DFT results

Q: What does BLYP give for cubic tantalum nitride?
A: The cell length a is 4.470 Å.
In the lab, it shows a = 4.385 Å (NaCl type, prepared at high pressure).

Task: estimate the vdW-DF-cx result for cubic RbBH4 (space group F-43m).
Answer: cell length a 6.921 Å

Task: estimate the BEEF-vdW result for aluminium oxychloride (space group Pmmn).
Answer: cell length a 3.184 Å, unit-cell edge length b 3.655 Å and cell parameter along the c axis 8.185 Å
As measured, AlOCl (Pmmn) has a = 3.61, b = 3.62, c = 7.67 Å (diffraction, on the paper's own axes).

Q: What does MS2 give for cesium silver indium chloride double perovskite (space group Fm-3m)?
A: The cell length a is 10.516 Å.
In the lab, Cs2AgInCl6 (Fm-3m) shows a = 10.469 Å (213 K, diffraction).

Task: estimate the r2SCAN+rVV10 result for cubic diamond (carbon).
Answer: cell length a 3.558 Å
When C (Fd-3m) is measured, a = 3.567 Å (diamond, 298 K, natural specimen, X-ray diffraction).

Q: What does vdW-DF3-opt2 give for tetragonal strontium molybdate?
A: The cell length a is 5.400 Å and the cell parameter along the c axis is 11.970 Å.
When SrMoO4 (I41/a) is measured, a = 5.383 Å (powder X-ray diffraction).

Task: estimate the r2SCAN result for orthorhombic CuFe2S3.
Answer: cell length a 6.224 Å, unit-cell edge length b 11.027 Å and cell parameter along the c axis 6.426 Å
In experiments on it, a = 6.234, b = 11.12, c = 6.468 Å (diffraction, on the paper's own axes).

Task: estimate the PBE+U result for Magnéli phase V5O9 (space group P-1).
Answer: cell length a 7.026 Å, unit-cell edge length b 8.484 Å, cell parameter along the c axis 11.175 Å, α 74.44 deg, lattice parameter β 71.79 deg and γ 70.49 deg
As measured, it has a = 5.47 Å (four-circle X-ray diffraction, on the paper's own axes).